| Crystal | Space group | System | Theory | Remark | Result | observed |
|---|---|---|---|---|---|---|
| tetragonal O6 Re1 Tc1 | No. 123 | neutral Re antisite on the Tc site, 32-atom cell, μ_i = μ_i(pure element) | MACE-MPA-0 (machine-learned potential) | - | energy of formation -1.28 eV | - |
| AgLiCl2 | R-3m | (10-10) surface, 7.5 Å film | LDA | - | IP 6.57 eV | - |
| monoclinic Hf1 O4 Zr1 (010) surface | No. 11 | 7.1 Å slab | PBEsol | - | specific surface energy 1.15 J m-2 | - |
| rhombohedral Mg1 O2 Zn1 | No. 166 | neutral Zn-site vacancy, 32-atom cell, μ_i = μ_i(pure element) | r²SCAN+D4 | - | energy of formation 5.53 eV | - |
| AgReO4 | I41/a | (001) surface, 5.8 Å film | PBE0@PBE | - | IP 8.85 eV | - |
| orthorhombic Al1 B1 In2 Sb4 | No. 25 | - | r2SCAN | - | a-axis length 4.299 angstrom; b-axis lattice constant 8.651 angstrom; c lattice constant 6.241 angstrom; calculated density 5.397 g/cm3; nearest-neighbor distance averaged over all atoms 2.540 angstrom; nearest-neighbor distance averaged over Sb atoms 2.444 angstrom | - |
| AuBe | P213 | - | r2SCAN | - | atomic volume 12.9 Å^3/atom | volume = 12.71 Å³/atom (diffraction) |
| rhombohedral Al2 Se1 Te1 | No. 160 | - | PBE+D3(BJ) | - | calculated energy band gap 0.98 eV | - |
| trigonal Al1 Ga5 P6 | No. 156 | neutral P antisite on the Ga site (site 2 of 5), supercell size: 36 atoms | PBE | - | mean radial shift ⟨Δr⟩ of the defect's first neighbours (negative if inward) 0.042 angstrom; maximum host-atom displacement 0.084 angstrom | - |
| trigonal Cd1 Hg1 Te2 (112̄0) surface | No. 156 | 9.2 Å slab | PBEsol+D3(BJ) | doubtful: it includes the strain energy of another functional's geometry | specific surface energy 0.38 J m-2 | - |
| hexagonal Br3 Cs2 I3 Mg2 | No. 187 | - | BLYP+D3 | - | bulk modulus 19 GPa | - |
| orthorhombic Al1 Li1 Si2 Y1 (100) surface | No. 44 | 8.1 Å slab | PBEsol | doubtful | density of electronic states g(E) within roughly 0.2 eV on either side of the Fermi level 0.319 states/eV per atom | - |